DFT results

Task: estimate the hybrid DFT (HSE06) result for PbCd3S4 (Cm).
Answer: computed smallest direct gap 2.773 eV

Q: What does HSE06+D3(BJ) give for Mo₃S₃SeTe₂ (Cm, monoclinic)?
A: The computed smallest direct gap is 1.295 eV and the hole mass (harmonic mean over directions) is 0.898 m_e.

Task: estimate the hybrid DFT (HSE06) result for Sr₄AsBiO (I4mm, tetragonal).
Answer: computed smallest direct gap 1.758 eV

Task: estimate the mTASK result for sodium barium sulfide (Na₂BaS₂) (P3̄m1, trigonal).
Answer: computed smallest direct gap 5.607 eV

Task: estimate the hybrid DFT (HSE06) result for magnesium indium aluminum telluride (MgInAlTe₄) (I4̄, tetragonal).
Answer: computed smallest direct gap 2.387 eV

Q: What does PBEsol+D3(BJ) give for CuPt-ordered GaAlAs₂?
A: The computed smallest direct gap is 0.906 eV.

Task: estimate the hybrid DFT (HSE06) result for GaSb2O4Br (P4/mmm).
Answer: computed smallest direct gap 2.591 eV and median energy of the optical transitions 6.942 eV

Q: What does DD-r2SCANH give for Ga2O3 (Pbcn) (+2% uniaxial strain along [001])?
A: The computed smallest direct gap is 5.421 eV.
In experiments on unstrained Ga2O3 (β, C2/m), the smallest direct gap is 4.9 eV (ARPES).

Task: estimate the TPSSh result for Cu₃VS₃Te (R3m, rhombohedral).
Answer: computed smallest direct gap 1.921 eV

Q: What does SCAN+rVV10 give for Al₆P₅As (P4̄m2, tetragonal)?
A: The computed smallest direct gap is 1.779 eV.

Q: What does DFT (LDA) give for chalcopyrite CuInS2 (I-42d) (remark: doubtful: the gap is so narrow that the bands may be crossed or inverted)?
A: The computed smallest direct gap is 0.054 eV.
Measurements on it find a band gap of 1.53 eV (chalcopyrite, single crystal, 300 K, spectroscopic ellipsometry).

Q: What does evGW@r2SCAN give for RbK₃Zn₂As₂H₂ (Pm, monoclinic)?
A: The computed smallest direct gap is 3.371 eV.

Task: estimate the TASK result for Sn₂Zn₂S₃Se (P3m1, trigonal).
Answer: computed smallest direct gap 1.764 eV

Q: What does DFT (LDA) give for LiKO (R3m)?
A: The computed smallest direct gap is 1.871 eV.

Task: estimate the DFT-PBEsol result for SrZnSi₂N₄ (I4̄, tetragonal) (cell parameters taken from CaZnSi₂N₄).
Answer: computed smallest direct gap 2.463 eV

Task: estimate the r2SCAN0 result for AlGeSe (R-3m) (on the lattice of AlGeTe).
Answer: computed smallest direct gap 1.862 eV

Task: estimate the TASK result for cubic zinc sulfide ((111) plane strained biaxially by -3%).
Answer: computed smallest direct gap 3.849 eV
As measured, unstrained ZnS (zincblende, F-43m) has a band gap of 3.54 eV (300 K, direct).

Q: What does hybrid DFT (HSE06) give for Sc3Al2GaN6 (P3m1)?
A: The computed smallest direct gap is 3.965 eV.

Task: estimate the M08-HX result for CdZn3SeTe3 (Amm2) (-0.5% biaxial strain in the (010) plane).
Answer: computed smallest direct gap 4.292 eV

Q: What does HSE06+D3(BJ) give for BiRhI6 (C2) (-1.5% uniaxial strain along [100])?
A: The computed smallest direct gap is 1.992 eV, the energy relative to the unstrained cell is 0.709 meV/atom and the uniaxial stress, positive in tension is -0.429 GPa.

Task: estimate the DFT (r2SCAN) result for rubidium platinum oxide (Rb₂PtO₂) (Immm, orthorhombic).
Answer: computed smallest direct gap 2.022 eV

Task: estimate the WC result for Ca₃Se₂Te (P3̄m1, trigonal).
Answer: computed smallest direct gap 2.324 eV

Task: estimate the HSEsol+SOC result for scheelite-type hafnium silicate (I4₁/a, tetragonal).
Answer: computed smallest direct gap 6.780 eV

Q: What does hybrid DFT (HSE06) give for MgCdGe₂P₃As (P1, triclinic) (+4.5% uniaxial deformation along [010], cell otherwise fixed)?
A: The computed smallest direct gap is 1.549 eV.

Task: estimate the hybrid DFT (HSE06) result for KBiO2 (C2/c) (+3% biaxial strain in the (010) plane).
Answer: computed smallest direct gap 2.685 eV

Q: What does LDA+U give for copper indium aluminum oxide (Cu₂InAlO₄) (P2/m, monoclinic)?
A: The computed smallest direct gap is 1.674 eV.

Q: What does DFT-PBEsol give for CaZnSSe (P-4m2)?
A: The computed smallest direct gap is 1.641 eV.

Q: What does PBE0-1/3 give for Al₂PAs (P4̄m2, tetragonal) (under 2 GPa)?
A: The computed smallest direct gap is 3.279 eV.

Q: What does HSE06+D3(BJ) give for MoWSe₃Te (P3m1, trigonal)?
A: The computed smallest direct gap is 1.851 eV.

Q: What does hybrid DFT (HSE06) give for Rb3NbSeTe3 (R3m) (-1.2% biaxial strain in the (0001) plane)?
A: The computed smallest direct gap is 1.888 eV.

Q: What does mBJ give for zinc-blende cadmium selenide ((110) plane strained biaxially by -3%, remaining dimensions unchanged)?
A: The computed smallest direct gap is 1.944 eV.
In the lab, unstrained CdSe (zincblende, F-43m) shows a band gap of 1.7 eV (300 K).

Q: What does B3PW91 give for lead silicide (PbSi₅) (C2/m, monoclinic) ((001) plane strained biaxially by +1.2%)?
A: The computed smallest direct gap is 1.072 eV.